Calculated properties

Task: estimate the r2SCAN+D3(BJ) result for the point defect v_Se⁰ (site 4 of 5) in Sn₄TaSe₁₀ (space group P3̄m1, no. 164) (45-atom cell) (remark: doubtful: the cells may differ in a second way, such as a distortion that only some of them made, so their differences needn't come from the stated change).
Answer: DOS near EF (about ±0.4 eV) 0.119 states/eV per atom

Q: What does GGA-PBEsol give for the point defect Hᵢ⁰ in Sn₂ScLa₉ (space group P4/mmm, no. 123) (24-atom cell)?
A: The maximum host-atom displacement is 0.073 Å.

Q: What does BEEF-vdW give for the point defect Ni_Hf⁰ in NiRuHfSi₂ (space group I4̄m2, no. 119) (25-atom cell)?
A: The DOS near EF (about ±0.4 eV) is 0.476 states/eV per atom.

Q: What does PBE0@PBE give for a nanosheet of MoWS₃Se (space group Pm, no. 6) (1 layer)?
A: The theoretical minimum direct band gap is 2.971 eV.

Task: estimate the r²SCAN result for the point defect Cl_B (8-fold site) in W₂CaB₆ (space group Immm, no. 71) (1 in 18).
Answer: lattice constant a 3.104 Å, unit-cell parameter b 7.352 Å, c lattice constant 8.542 Å, avg. dopant–NN distance (2 neighbors) 2.268 Å and relative variation of the volume per atom 4.201 %

Q: What does HSE give for the point defect O_N (next to 1 Nb, 3 Ta and 2 V) in VNbTa₂N₄ (space group Pmm2, no. 25) (1 in 16)?
A: The DOS near EF (about ±0.4 eV) is 0.092 states/eV per atom.

Task: estimate the r2SCAN+rVV10 result for Li substituting for Si in CsCl-type RuSi (space group Pm-3m) (1 in 16).
Answer: DOS near EF (about ±0.4 eV) 0.185 states/eV per atom

Q: What does r2SCAN+rVV10 give for the point defect Pd_Au in CuAuZr (space group P6̄m2, no. 187) (6.25% Pd)?
A: The DOS near EF (about ±0.4 eV) is 0.603 states/eV per atom.

In experiments on Li3SbNi2O6 (C2/m), the volume is 9.40 Å³/atom (298 K, diffraction).
Task: estimate the HSE result for Li₃SbNi₂O₆ (space group C2/m, no. 12).
Answer: average volume per atom 9.3 Å³/atom

Q: What does r²SCAN give for the point defect v_Ag⁰ in Ag₂Pd₆Ge (space group P6̄2m, no. 189) (27-atom cell, from the pure elements)?
A: The energy of formation is 1.35 eV.

Q: What does r2SCAN+SOC give for Pt₄HfScSi₂ (space group Amm2, no. 38)?
A: The DOS near EF (about ±0.4 eV) is 0.299 states/eV per atom.

Q: What does MACE-MPA-0 (machine-learned potential) give for Hg₂Cd₂SiGeSe₈ (space group C2, no. 5)?
A: The average volume per atom is 28.1 Å³/atom.